{"formula": "Ga2HgSe2Te2", "sg": "C2", "xc": "PET-OMat-S (machine-learned potential)", "remark": "without LO-TO splitting", "highest zone-center phonon [cm⁻¹]": 225}
{"formula": "Be3Zn2O5", "sg": "R3m", "xc": "DFT-PBEsol", "remark": "without LO-TO splitting", "highest zone-center phonon [cm⁻¹]": 1015}
{"formula": "CaClI", "sg": "C2/m", "case": "+3% uniaxial strain along [001], other dimensions held", "xc": "SevenNet-l3i5+D3(BJ) (machine-learned potential)", "remark": "without LO-TO splitting", "highest zone-center phonon [cm⁻¹]": 222}
{"formula": "Mg4GeTe3S2", "sg": "Cm", "xc": "DFT (r2SCAN)", "remark": "without LO-TO splitting", "highest zone-center phonon [cm⁻¹]": 297}
{"formula": "SnAgPd2", "sg": "Fm-3m", "xc": "SevenNet-0 (machine-learned potential)", "remark": "without LO-TO splitting", "highest zone-center phonon [cm⁻¹]": 127}
{"formula": "Zr3S5Te", "sg": "P3m1", "case": "at 6 GPa", "xc": "rVV10", "remark": "without LO-TO splitting", "highest zone-center phonon [cm⁻¹]": 353}
{"formula": "PdTiBa2O6", "sg": "Fm-3m", "xc": "DFT (r2SCAN)", "remark": "without LO-TO splitting", "highest zone-center phonon [cm⁻¹]": 719}
{"formula": "HgB2C8N8", "sg": "P-3m1", "case": "biaxial ε∥ = -3%, (0001) plane", "xc": "rVV10", "remark": "without LO-TO splitting", "highest zone-center phonon [cm⁻¹]": 2274}
{"formula": "Ag4Nb", "sg": "I4/m", "case": "biaxial ε∥ = -3%, (001) plane", "xc": "DFT-PBEsol", "remark": "without LO-TO splitting", "highest zone-center phonon [cm⁻¹]": 201}
{"formula": "ZnSn2C3N6", "sg": "C2/m", "case": "at 16 GPa", "xc": "PET-MAD-S 1.6 (machine-learned potential)", "remark": "without LO-TO splitting", "highest zone-center phonon [cm⁻¹]": 2107}
{"formula": "SnGe6C", "sg": "R3m", "xc": "DFT (r2SCAN)", "remark": "without LO-TO splitting", "highest zone-center phonon [cm⁻¹]": 606}
{"formula": "NiAgHf2", "sg": "Amm2", "xc": "SevenNet-0 (machine-learned potential)", "remark": "without LO-TO splitting", "highest zone-center phonon [cm⁻¹]": 178}
{"formula": "Sn4Se3Te", "sg": "R-3m", "xc": "PET-OMat-S (machine-learned potential)", "remark": "without LO-TO splitting", "highest zone-center phonon [cm⁻¹]": 153}
{"formula": "Al2BiLaO6", "sg": "Imm2", "case": "uniaxial [100] strain of +1.5%", "xc": "DFT (r2SCAN)", "remark": "without LO-TO splitting", "highest zone-center phonon [cm⁻¹]": 757}
{"formula": "Al5P4As", "sg": "Imm2", "case": "at 2 GPa", "xc": "DFT (r2SCAN)", "remark": "without LO-TO splitting", "highest zone-center phonon [cm⁻¹]": 464}
{"formula": "RbCs3As4H4", "sg": "P1", "case": "at 1 GPa", "xc": "DFT-PBEsol", "remark": "without LO-TO splitting", "highest zone-center phonon [cm⁻¹]": 1927}
{"formula": "rhombohedral indium monoselenide", "case": "[1-100], [11-20] shear strain component = +3.38%", "xc": "vdW-DF2", "remark": "without LO-TO splitting", "highest zone-center phonon [cm⁻¹]": 195, "observed": "unstrained InSe (γ (3R), R3m): highest zone-centre phonon = 225 cm⁻¹ (single crystal, A1 nonpolar mode, Raman scattering)"}
{"formula": "WAlB4", "sg": "P6/mmm", "xc": "DFT-PBEsol", "remark": "without LO-TO splitting", "highest zone-center phonon [cm⁻¹]": 903}
{"formula": "iron chromium sulfide (FeCr2S4)", "sg": "C2/m", "case": "at 6 GPa", "xc": "PET-OMat-S (machine-learned potential)", "remark": "without LO-TO splitting", "highest zone-center phonon [cm⁻¹]": 420, "observed": "FeCr2S4 (cubic spinel, Fd-3m) at ambient pressure: highest zone-centre phonon = 380 cm⁻¹ (single crystal, FIR reflectivity)"}
{"formula": "MoZrS4", "sg": "Pm", "case": "(001) biaxial strain, ε∥ = +3%, ε⊥ = 0", "xc": "rVV10", "remark": "without LO-TO splitting", "highest zone-center phonon [cm⁻¹]": 356}
{"formula": "CoMn2", "sg": "P-3m1", "xc": "DFT-PBEsol", "remark": "doubtful; without LO-TO splitting", "highest zone-center phonon [cm⁻¹]": 290}
{"formula": "CdBiO2Cl", "sg": "P21/m", "xc": "DFT-PBEsol", "remark": "without LO-TO splitting", "highest zone-center phonon [cm⁻¹]": 549}
{"formula": "wurtzite zinc(II) selenide", "sg": "P63mc", "case": "biaxial ε∥ = -3%, (10-10) plane", "xc": "PBEsol+D3(BJ)", "remark": "without LO-TO splitting", "highest zone-center phonon [cm⁻¹]": 246, "observed": "unstrained ZnSe (zincblende, F-43m): highest zone-centre phonon = 207 cm⁻¹ (Raman scattering)"}
{"formula": "Sn2PtS3Se3", "sg": "Cm", "case": "+2% biaxial strain in the (001) plane", "xc": "r²SCAN+rVV10", "remark": "without LO-TO splitting", "highest zone-center phonon [cm⁻¹]": 321}